First-principles data

According to PET-OMat-S (machine-learned potential), cubic Mo6RuNi [Pm-3] has a Voigt–Reuss–Hill shear modulus of 92.86 GPa, an E_VRH of 248.1 GPa, a single-crystal elastic constant C11 of 399.7 GPa, a single-crystal elastic constant C12 of 177.7 GPa and a single-crystal elastic constant C44 of 82.41 GPa. According to PET-OMat-S (machine-learned potential), tetragonal TaMoCo6 [P4/mmm] has a Voigt–Reuss–Hill shear modulus of 122.2 GPa, an E_VRH of 310.5 GPa, a single-crystal elastic constant C11 of 333.1 GPa, a single-crystal elastic constant C12 of 176.2 GPa, a single-crystal elastic constant C13 of 170.5 GPa and a single-crystal elastic constant C33 of 332.9 GPa. At the PET-OMat-S (machine-learned potential) level, rhombohedral ordered Cd0.5Hg0.5Te [R3m] shows a Voigt–Reuss–Hill shear modulus of 13.48 GPa, an E_VRH of 35.62 GPa, a single-crystal elastic constant C11 of 55.79 GPa, a single-crystal elastic constant C12 of 24.33 GPa, a single-crystal elastic constant C13 of 20.16 GPa and a single-crystal elastic constant C33 of 58.36 GPa. At the GGA-PBEsol level, K2TaSbO6 [Fm-3m] shows a Voigt–Reuss–Hill shear modulus of 123.3 GPa, an E_VRH of 301.8 GPa, a single-crystal elastic constant C11 of 402.0 GPa, a single-crystal elastic constant C12 of 72.31 GPa and a single-crystal elastic constant C44 of 101.4 GPa. According to PET-OMAD-S (machine-learned potential), trigonal ordered Sn0.875Si0.125 [P3m1] has a Voigt–Reuss–Hill shear modulus of 18.94 GPa, an E_VRH of 49.56 GPa, a single-crystal elastic constant C11 of 69.09 GPa, a single-crystal elastic constant C12 of 31.48 GPa, a single-crystal elastic constant C13 of 27.04 GPa and a single-crystal elastic constant C33 of 79.27 GPa. According to GGA-PBEsol, rhombohedral YGaO3 [R32] has a Voigt–Reuss–Hill shear modulus of 64.27 GPa, an E_VRH of 171.6 GPa, a single-crystal elastic constant C11 of 290.5 GPa, a single-crystal elastic constant C12 of 149.1 GPa and a single-crystal elastic constant C13 of 122.6 GPa. At the SevenNet-0 (machine-learned potential) level, Mn2IrNi [C2/m] shows a Voigt–Reuss–Hill shear modulus of 71.53 GPa, an E_VRH of 200.6 GPa, a highest Γ-point phonon frequency of the simulation cell of 302.1 cm⁻¹, a VRH Poisson's ratio of 0.403, a longitudinal wave velocity of the polycrystalline aggregate of 5.818 km s⁻¹ and a polycrystalline transverse sound velocity of 2.350 km s⁻¹. At the LDA level, WZ aluminum arsenide shows a Voigt–Reuss–Hill shear modulus of 39.67 GPa, an E_VRH of 101.3 GPa, a single-crystal elastic constant C11 of 134.6 GPa, a single-crystal elastic constant C12 of 53.17 GPa and a single-crystal elastic constant C13 of 38.37 GPa. Measurements on AlAs (F-43m) find a shear modulus of 44 GPa and a Young's modulus of 116 GPa. According to GGA-PBEsol, In4PAs3 [Amm2] has a Voigt–Reuss–Hill shear modulus of 27.10 GPa, an E_VRH of 70.36 GPa, a VRH Poisson's ratio of 0.298, a theoretical Vickers hardness (Hv, empirical model) of 4.093 GPa, a longitudinal wave velocity of the polycrystalline aggregate of 4.177 km s⁻¹ and a polycrystalline transverse sound velocity of 2.240 km s⁻¹. At the PET-OMat-S (machine-learned potential) level, monoclinic FeMoPBi [Pm] shows a Voigt–Reuss–Hill shear modulus of 37.55 GPa and an E_VRH of 99.93 GPa. At the MACE-MPA-0 (machine-learned potential) level, SrPbHf2O6 [Pmm2] shows a Voigt–Reuss–Hill shear modulus of 69.58 GPa, an E_VRH of 180.6 GPa, a VRH Poisson's ratio of 0.297, a longitudinal wave velocity of the polycrystalline aggregate of 5.297 km s⁻¹, a polycrystalline transverse sound velocity of 2.844 km s⁻¹ and a θD from elastic constants of 388.3 K. According to GGA-PBEsol, rock-salt zirconium nitride [Fm-3m] (remark: doubtful) has a Voigt–Reuss–Hill shear modulus of 162.7 GPa, a single-crystal elastic constant C11 of 597.8 GPa, a VRH Poisson's ratio of 0.250, a longitudinal wave velocity of the polycrystalline aggregate of 8.099 km s⁻¹, a polycrystalline transverse sound velocity of 4.674 km s⁻¹ and a θD from elastic constants of 679.9 K. Measurements on ZrN (Fm-3m) find a shear modulus of 159 GPa (NaCl type), a C11 of 471 GPa (295 K, neutron scattering), a Poisson's ratio of 0.25 and a Debye temperature of 515 K (B1, calorimetric, computed per mole of metal atoms, not per mole of all atoms, low-temperature specific heat). According to SevenNet-0 (machine-learned potential), rhombohedral ordered Cd0.8Zn0.2O [R-3m] has a Voigt–Reuss–Hill shear modulus of 37.30 GPa, an E_VRH of 102.9 GPa, a single-crystal elastic constant C11 of 188.7 GPa, a single-crystal elastic constant C12 of 125.4 GPa, a single-crystal elastic constant C13 of 109.9 GPa and a single-crystal elastic constant C33 of 214.1 GPa. At the PET-OMat-S+D3(BJ) (machine-learned potential) level, rhombohedral ScSbSTe2 [R3m] shows a Voigt–Reuss–Hill shear modulus of 24.35 GPa, an E_VRH of 60.58 GPa, a single-crystal elastic constant C11 of 76.60 GPa, a single-crystal elastic constant C12 of 27.53 GPa, a single-crystal elastic constant C13 of 21.36 GPa and a single-crystal elastic constant C33 of 63.74 GPa. According to PET-OMat-S (machine-learned potential), ScNbCo2Bi2 [R3m] has a Voigt–Reuss–Hill shear modulus of 63.13 GPa, an E_VRH of 158.9 GPa, a single-crystal elastic constant C11 of 191.4 GPa, a single-crystal elastic constant C12 of 65.98 GPa, a single-crystal elastic constant C13 of 72.89 GPa and a single-crystal elastic constant C33 of 179.4 GPa. At the SevenNet-l3i5 (machine-learned potential) level, monoclinic Pd3PtGe2Sn2 [Pm] shows a Voigt–Reuss–Hill shear modulus of 20.35 GPa and an E_VRH of 57.45 GPa. At the MACE-MPA-0 (machine-learned potential) level, tetragonal lithium aluminate (LiAlO2) [P4_12_12] shows a Voigt–Reuss–Hill shear modulus of 53.75 GPa, an E_VRH of 134.8 GPa, a single-crystal elastic constant C11 of 138.2 GPa, a single-crystal elastic constant C12 of 62.22 GPa, a single-crystal elastic constant C13 of 63.86 GPa and a single-crystal elastic constant C33 of 168.8 GPa. At the PET-OMAD-S+D3(BJ) (machine-learned potential) level, rhombohedral Ga5AlP2As4 [R3] shows a Voigt–Reuss–Hill shear modulus of 39.14 GPa, an E_VRH of 100.1 GPa, a single-crystal elastic constant C11 of 133.1 GPa, a single-crystal elastic constant C12 of 57.42 GPa, a single-crystal elastic constant C13 of 35.27 GPa and a single-crystal elastic constant C33 of 157.3 GPa. According to PET-OMat-S (machine-learned potential), TiMo2CrB4 [Amm2] has a Voigt–Reuss–Hill shear modulus of 188.9 GPa and an E_VRH of 455.9 GPa. At the LDA level, 2H-Si0.5Ge0.5 shows a Voigt–Reuss–Hill shear modulus of 62.15 GPa, an E_VRH of 150.2 GPa, a ΔE (vs. Imm2 phase) of 22.37 meV per atom, a VRH Poisson's ratio of 0.209 and a theoretical Vickers hardness (Hv, empirical model) of 9.385 GPa. At the MACE-MPA-0 (machine-learned potential) level, cubic CdZnIn4O8 [F-43m] shows a Voigt–Reuss–Hill shear modulus of 49.42 GPa, an E_VRH of 131.6 GPa, a single-crystal elastic constant C11 of 178.0 GPa, a single-crystal elastic constant C12 of 106.6 GPa and a single-crystal elastic constant C44 of 61.46 GPa. According to GFN1-xTB (tight binding), B4N3P [P-6m2] (remark: doubtful: it relaxed to a cell whose proportions differ from the given one's by over 8%) has a Voigt–Reuss–Hill shear modulus of 45.76 GPa, an E_VRH of 121.4 GPa, a single-crystal elastic constant C11 of 598.3 GPa, a single-crystal elastic constant C12 of 336.6 GPa, a single-crystal elastic constant C13 of 8.39 GPa and a single-crystal elastic constant C33 of 20.27 GPa. According to SevenNet-l3i5+D3(BJ) (machine-learned potential), trigonal Pb2CaI6 [P3m1] has a Voigt–Reuss–Hill shear modulus of 5.64 GPa, an E_VRH of 14.72 GPa, a single-crystal elastic constant C11 of 23.53 GPa, a single-crystal elastic constant C12 of 9.53 GPa, a single-crystal elastic constant C13 of 7.84 GPa and a single-crystal elastic constant C33 of 17.38 GPa. At the GGA-PBEsol level, orthorhombic GaAlPSb [Pmm2] shows a Voigt–Reuss–Hill shear modulus of 37.24 GPa, an E_VRH of 94.06 GPa, a VRH Poisson's ratio of 0.263, a theoretical Vickers hardness (Hv, empirical model) of 5.624 GPa and a longitudinal wave velocity of the polycrystalline aggregate of 5.210 km s⁻¹. According to PET-OMat-S (machine-learned potential), tetragonal SrNi2GaSi [I4mm] has a Voigt–Reuss–Hill shear modulus of 27.49 GPa, an E_VRH of 72.03 GPa, a single-crystal elastic constant C11 of 136.8 GPa, a single-crystal elastic constant C12 of 17.63 GPa, a single-crystal elastic constant C13 of 49.46 GPa and a single-crystal elastic constant C33 of 73.02 GPa. According to PET-OMAD-S (machine-learned potential), hexagonal NbVN2 [P-62m] has a Voigt–Reuss–Hill shear modulus of 202.3 GPa, an E_VRH of 497.0 GPa, a highest Γ-point phonon frequency of the simulation cell of 692.2 cm⁻¹ and a ΔE vs. P-6 order of -4.487 meV per atom. According to GGA-PBE, tetragonal ordered Al0.5In0.5N [P4/mmm] has a Voigt–Reuss–Hill shear modulus of 126.7 GPa, an E_VRH of 312.5 GPa, a single-crystal elastic constant C11 of 395.4 GPa, a single-crystal elastic constant C12 of 50.41 GPa and a single-crystal elastic constant C13 of 140.4 GPa. At the MACE-MPA-0 (machine-learned potential) level, trigonal HfZr3W2N6 [P-3m1] shows a Voigt–Reuss–Hill shear modulus of 101.7 GPa, an E_VRH of 269.6 GPa, a single-crystal elastic constant C11 of 379.1 GPa, a single-crystal elastic constant C12 of 151.3 GPa, a single-crystal elastic constant C13 of 207.2 GPa and a single-crystal elastic constant C33 of 469.6 GPa. At the MACE-MPA-0 (machine-learned potential) level, tetragonal zirconium oxysulfide (ZrOS) [P-4m2] (remark: doubtful: the cell is unstable against strain in DFT) shows a Voigt–Reuss–Hill shear modulus of 13.27 GPa, an E_VRH of 36.32 GPa, a single-crystal elastic constant C11 of 96.27 GPa, a single-crystal elastic constant C12 of 54.75 GPa, a single-crystal elastic constant C13 of 27.40 GPa and a single-crystal elastic constant C33 of 46.71 GPa. According to PET-OMAD-S (machine-learned potential), rhombohedral ordered Sn0.2Ge0.4Si0.4 [R3m] has a Voigt–Reuss–Hill shear modulus of 30.14 GPa, an E_VRH of 78.29 GPa, a single-crystal elastic constant C11 of 104.2 GPa, a single-crystal elastic constant C12 of 41.05 GPa, a single-crystal elastic constant C13 of 43.21 GPa and a single-crystal elastic constant C33 of 121.4 GPa. At the GGA-PBEsol level, cubic CsMnH3 [Pm-3m] shows a Voigt–Reuss–Hill shear modulus of 30.43 GPa, an E_VRH of 73.02 GPa, a highest Γ-point phonon frequency of the simulation cell of 884.1 cm⁻¹, a maximum spin magnetic moment on a single atom of 4.171 μB, a VRH Poisson's ratio of 0.200 and a longitudinal wave velocity of the polycrystalline aggregate of 4.217 km s⁻¹. At the PET-OMat-S (machine-learned potential) level, rhombohedral Ta2Si3C5 [R3m] shows a Voigt–Reuss–Hill shear modulus of 102.0 GPa, an E_VRH of 260.8 GPa, a single-crystal elastic constant C11 of 369.2 GPa, a single-crystal elastic constant C12 of 93.30 GPa, a single-crystal elastic constant C13 of 101.0 GPa and a single-crystal elastic constant C33 of 441.3 GPa.